Crystal; Space group; Method; Volume [Å³ per atom]; observed
ScMn4P2; P42/mnm, No. 136; r2SCAN meta-GGA; 12.0; -
NiAl6; P-1, No. 2; r2SCAN meta-GGA; 15.2; -
Ti5VRh6; Immm, No. 71; r²SCAN+D3(BJ); 14.3; -
Sc4Rh2CoPd; R-3m, No. 166; r2SCAN meta-GGA; 16.5; -
Pd4Ga3Ge; R3, No. 146; MACE-MPA-0 (machine-learned potential); 15.3; -
Cs2WO2F4; C2/m, No. 12; HSE06 hybrid DFT; 20.0; -
V6CrRu; P4/mmm; PET-OMat-S (machine-learned potential); 13.1; -
Y3Ni2AuIn3; P-62m, No. 189; PET-OMat-S (machine-learned potential); 21.4; -
BaCrO4; I41/a, No. 88; PET-MAD-S 1.6 (machine-learned potential); 15.6; BaCrO4 (Pnma): volume 15.38 Å³/atom (diffraction)
K3Na3Bi2; Cm, No. 8; PET-OMat-S (machine-learned potential); 38.9; -
LuHCl; R-3m, No. 166; vdW-DF-cx; 16.7; -
Hg6SeSTe4; Cm, No. 8; AM05; 32.5; -
K3Ba6BiSb2O3; C2/m, No. 12; GGA-PBEsol; 29.9; -
Mn5PtC2; Immm, No. 71; GGA-PBEsol; 9.9; -
Sn3SeTe2; P-3m1, No. 164; GGA-PBEsol; 29.4; -
Sc6Te2Se; C2/m, No. 12; r2SCAN meta-GGA; 22.8; -
RuNi3Al4; P4/mmm; PET-OMat-S (machine-learned potential); 12.5; -
Rh4AlGa3Ge2; Cm, No. 8; PET-OMat-S (machine-learned potential); 16.0; -
AgAlSe2O8; C2/m; GGA-PBEsol; 13.1; -
CoPd4Al5; P4/mmm; r2SCAN meta-GGA; 13.7; -
In3GaAl3N7; Cm, No. 8; HSE06 hybrid DFT; 12.5; -
Hf2PdSi2; C2/m, No. 12; SevenNet-l3i5 (machine-learned potential); 16.8; -
TiNb2Ge6; C222; r2SCAN meta-GGA; 16.0; -
Lu2Ge2O7; C2/m, No. 12; r2SCAN meta-GGA; 13.7; Lu2Ge2O7 (P41212): volume 12.57 Å³/atom (diffraction)